Computed values

We ran B3LYP on intermetallic AuIn2 (space group Fm-3m, No. 225) and found that its second-order elastic constant C33 is 60.6 GPa, its second-order elastic constant C44 is 17.1 GPa and its second-order elastic constant C66 is 17.1 GPa.
Experiment gives MgBr2 (P-3m1) a formation enthalpy of -524.3 kJ/mol (hexagonal, 298 K). We ran PET-OMATPES (a learned potential that was trained on r2SCAN), at its own relaxed structure and not DFT's on MgBr2 (magnesium bromide) (space group P-3m1, No. 164) and found that its formation energy is -1.7 eV/atom.
Measurements on Na2S (Fm-3m) find a formation enthalpy of -89.8 kcal/mol (291 K). When antifluorite disodium sulfide is calculated with optB86b-vdW, the formation energy is -1.1 eV/atom.
In experiments on MnNiSb (F-43m), the volume is 17.23 Å³/atom (diffraction). We ran HSE06 on C1b MnNiSb and found that its cell volume per atom is 17 Å³ per atom.